Calculated properties

* HoRh [Pm-3m]: SCAN (remark: 4f moments left out) spin contribution to the Rh magnetic moment 0.00 μB
* hexagonal C1 In1 Ti2 [P6_3/mmc, no. 194]: r²SCAN, harmonic (remark: the same as without the splitting, since it is a metal in r²SCAN) highest phonon frequency as q → 0 including the nonanalytic term 632 cm^-1
* monoclinic Au1 I3 Rb1 [C2/m, no. 12], at the r2SCAN+rVV10 geometry: PBEsol with its own U and V calculated electronic band gap 0.26 eV; vs observed: band gap 1.11 eV (distorted double perovskite, monoclinic, powder absorption spectroscopy)
* tetragonal zircon bismuth vanadium tetraoxide [I4_1/amd, no. 141]: DFT-PBEsol K0 121 GPa; vs observed: BiVO4 (C2/c): bulk modulus 150 GPa
* orthorhombic Cu1 Rb1 S3 Zr1 [Cmcm, no. 63], r2SCAN-optimized structure: PBE0 calculated direct band gap 2.19 eV; vs observed: band gap 1.44 eV (diffuse reflectance)
* monoclinic germanium monophosphide [C2/m, no. 12]: PBE0 (remark: it relaxed far from the starting structure) a-axis length 17.288 Å, lattice parameter b 3.622 Å, lattice constant c 10.068 Å, angle β between lattice vectors a and c 111.26 °; vs observed: a = 15.195, b = 3.634, c = 9.194 Å (single crystal, single-crystal X-ray diffraction, on the paper's own axes)
* scheelite-type strontium molybdate(VI) [I4_1/a, no. 88]: HSEsol calculated direct band gap 5.39 eV
* CdI2-type cobaltous bromide: HSEsol E_form -0.92 eV/atom; vs observed: formation enthalpy -220.9 kJ/mol (C6, 298 K)
* ScAu2 [I4/mmm]: PBE0 volume per atom 18.3 Å³/atom
* eulytine-type bismuth orthogermanate: rev-vdW-DF2 E_form -1.58 eV/atom
* Mn5Si3-type Zr5Si3 [P63/mcm]: BEEF-vdW, with its ensemble's spread E_form -0.82 eV/atom; vs observed: formation enthalpy -613 kJ/mol
* CaZn2 [Imma]: DFT-HSE06 effective isotropic shear modulus μ 25.5 GPa, E (polycrystalline average) 64.0 GPa, Poisson coefficient ν in the isotropic approximation 0.252, C11 104 GPa, C12 11.2 GPa, C13 29.6 GPa